GeC4Si3 (P3m1) by SevenNet-0 (machine-learned potential) -> atomic volume 11 A^3/atom
hexagonal titania (TiO2) (P6_3/mmc, no. 194) by MACE-MPA-0 (machine-learned potential) -> atomic volume 25 A^3/atom [observed: TiO2 (P42/mnm): volume = 10.38 Å³/atom (diffraction)]
rhombohedral Fe6Ge4Li (R-3m, no. 166) by DFT-PBEsol -> atomic volume 12 A^3/atom [observed: volume = 13.13 Å³/atom (diffraction)]
rhombohedral ordered LiCl0.75Br0.25 (R-3m, no. 166) by DFT-PBEsol -> atomic volume 17 A^3/atom